First-principles data

HfSnS4 (Imma), (110) surface, 7.8 Å film
functional: PBE
E$_{vac}$ − E$_{VBM}$: 6.21 eV

ordered Sn$_{0.5}$Ge$_{0.5}$O$_{2}$(100) surface (P$\bar{4}$2$_{1}$m, No. 113), 4.6 Å film
functional: PBEsol
E$_{vac}$ − E$_{VBM}$: 8.42 eV

potassium mercury antimonide (KHgSb) (P6$_{3}$/mmc, No. 194)
functional: PBE
theoretical band gap: 0.00 eV
experimental value: band gap 0.2 eV (roughly, an indirect gap, at 10 K, by angle-resolved photoemission, on a single crystal)

magnesium lead sulfide (MgPbS$_{2}$) (Pmmn, No. 59), (010) surface, 8.5 Å film
functional: r2SCAN
E$_{vac}$ − E$_{VBM}$: 4.67 eV

MoS$_{2}$Se$_{2}$V (P$\bar{6}$m2, No. 187), neutral Mo on the vanadium site ($\mathrm{Mo_{V}}$), 24-atom cell
functional: optB88-vdW
electronic density of states near the Fermi level (within about 0.4 eV): 0.329 states/eV per atom
near-E$_{F}$ spin polarization: -8.16 %
net magnetic moment of the simulation cell (spin only): 1.215 μB
maximum atom-resolved spin moment: 0.398 μB

MoS$_{2}$Te$_{2}$Ti (P$\bar{6}$m2, No. 187)
functional: r2SCAN+rVV10
remark: doubtful
electronic density of states near the Fermi level (within about 0.4 eV): 0.563 states/eV per atom

niobium molybdenum nitride (NbMoN$_{2}$) (P$\bar{6}$m2, No. 187), (11$\bar{2}$0) surface, 8.8 Å film
functional: PBE
electronic density of states near the Fermi level (within about 0.2 eV): 0.374 states/eV per atom

indium manganese iron oxide (In$_{2}$MnFeO$_{6}$) (P$\bar{6}$m2, No. 187), Sn atom occupying an In lattice site ($\mathrm{Sn_{In}}$), 1 in 6
functional: HSE06
remark: not the ground state
net magnetic moment of the simulation cell (spin only): 26.22 μB
maximum atom-resolved spin moment: 3.847 μB

O$_{6}$STe (R$\bar{3}$, No. 148), neutral vacant Te site ($\mathrm{Va_{Te}}$), 32-atom cell
functional: PBEsol
average displacement of first-nearest-neighbor atoms away from the defect site: 0.130 Å
maximum host-atom displacement: 0.162 Å

SiGeO4 (C2221)
functional: PET-OMat-S (machine-learned potential)
energy of mixing ΔE$_{mix}$ (reference states: SiO$_{2}$ and GeO$_{2}$, both in space group P41212): 14.84 meV/atom

2H beta-gallium selenide, Sb atom occupying a Se lattice site ($\mathrm{Sb_{Se}}$), 1 in 16
functional: PBE+D4
remark: doubtful
net magnetic moment of the simulation cell (spin only): 0.135 μB
maximum atom-resolved spin moment: 0.046 μB

vanadium niobium oxide (VNbO$_{4}$) (I4$_{1}$md, No. 109)
functional: SevenNet-l3i5 (machine-learned potential)
G$_{Hill}$: 64.68 GPa
E$_{VRH}$: 175.1 GPa
single-crystal elastic constant C11: 401.1 GPa
single-crystal elastic constant C12: 44.40 GPa
single-crystal elastic constant C13: 146.3 GPa
single-crystal elastic constant C33: 321.9 GPa

ordered In$_{0.5}$Ga$_{0.5}$S, Cd atom occupying a Ga lattice site ($\mathrm{Cd_{Ga}}$) in a sheet, 1 in 9
functional: r2SCAN
remark: doubtful
CBM depth below vacuum: 5.88 eV

hafnium tantalum selenide (HfTaSe$_{4}$) (C2/m, No. 12)
functional: PBE+D3(BJ)
theoretical band gap: 0.00 eV

K2Na3Br5 (I4/mmm), Rb substituting for K, 1 in 10
functional: PBE0+D3(BJ)-ATM
theoretical largest E$_{g}$ near the Fermi energy: 5.960 eV
theoretical ε(lowest unoccupied) − ε(highest occupied): 5.960 eV

Nb$_{3}$CoNi$_{7}$ intermetallic (Cm, No. 8)
functional: PBEsol
theoretical band gap: 0.00 eV

europium lutetium vanadium selenide (EuLuV$_{2}$Se$_{8}$) (I$\bar{4}$m2, No. 119)
functional: SevenNet-0 (machine-learned potential)
maximum zone-centre phonon frequency ω$_{max}$ of the modelled cell: 342.3 cm⁻¹
energy of mixing ΔE$_{mix}$ (reference states: EuVSe$_{4}$ and LuVSe$_{4}$, both in space group I41/amd): 4.923 meV/atom

Ge$_{3}$SiSn$_{2}$ (P3m1, No. 156), neutral Ge interstitial ($\mathrm{Ge_{i}}$), 24-atom cell
functional: PBEsol
electronic density of states near the Fermi level (within about 0.4 eV): 0.223 states/eV per atom

rock-salt ZrN (Fm-3m), neutral Zr vacancy, 32-atom cell, Zr-rich
functional: PBEsol
defect formation enthalpy ΔH$_{f}$: 3.64 eV

SnSe2, sheet
functional: LDA
E$_{vac}$ − E$_{VBM}$: 6.18 eV

δ′-dititanium nitride, neutral Ti interstitial ($\mathrm{Ti_{i}}$), 30-atom cell, N-rich
functional: SevenNet-l3i5 (machine-learned potential)
defect formation enthalpy ΔH$_{f}$: 5.55 eV

GeMoSi(100) surface (I4mm, No. 107), 11.5 Å film
functional: PBE
surface energy per unit area: 2.23 J m-2

ordered Bi$_{2}$S$_{1.5}$Te$_{1.5}$ (Cm, No. 8), 2D slab, 1 layer
functional: r2SCAN+rVV10
remark: doubtful
CBM depth below vacuum: 4.25 eV

As$_{2}$Cu$_{4}$P$_{2}$Ti (P4/mmm, No. 123)
functional: PBEsol
electronic density of states near the Fermi level (within about 0.4 eV): 0.536 states/eV per atom

Ge$_{3}$N$_{8}$Si$_{2}$Sn (Pm, No. 6), neutral Si interstitial ($\mathrm{Si_{i}}$), 28-atom cell
functional: PBEsol0
theoretical largest E$_{g}$ near the Fermi energy: 1.597 eV
theoretical ε(lowest unoccupied) − ε(highest occupied): 1.597 eV

LiZn3 (P63/mmc), (0001) surface, 4.4 Å film
functional: r2SCAN
electronic density of states near the Fermi level (within about 0.2 eV): 0.394 states/eV per atom

AsBeK$_{4}$P(11$\bar{2}$0) surface (R3m, No. 160), 8.5 Å film
functional: LDA
E$_{vac}$ − E$_{VBM}$: 2.44 eV

GeSi$_{4}$Sn (P2$_{1}$, No. 4), neutral vacant Si site ($\mathrm{Va_{Si}}$) (next to 2 Ge and 2 Sn), 24-atom cell
functional: r2SCAN
average displacement of first-nearest-neighbor atoms away from the defect site: -0.182 Å
maximum host-atom displacement: 0.391 Å

Mg3ZnS3O (Amm2)
functional: mBJ
theoretical band gap: 3.74 eV

CuNi intermetallic (P4/mmm, No. 123)
functional: WC
net magnetic moment μ: 0.23 μB per atom

rutile titanium dioxide(001) surface (P4$_{2}$/mnm, No. 136), 4.5 Å film
functional: PBE
CBM depth below vacuum: 4.06 eV
experimental value: TiO2 (rutile, P42/mnm): electron affinity 3.9 eV (approximate)

BrGe$_{3}$I$_{5}$ (P3m1, No. 156), In atom occupying a Ge lattice site ($\mathrm{In_{Ge}}$) (site 2 of 3), 16.7% In
functional: r2SCAN+rVV10
remark: doubtful
net magnetic moment of the simulation cell (spin only): 0.278 μB
maximum atom-resolved spin moment: 0.089 μB